Simulation summary

Q: What does r²SCAN give for C15 ZrFe$_2$?
A: The formation energy is -0.20 eV per atom.
In experiments on it, the formation enthalpy is -75 kJ/mol (298.15 K, value recommended from a review of earlier thermodynamic measurements).

Q: What does r²SCAN give for GdBi2O4F (R-3m)?
A: The formation energy is -2.33 eV per atom.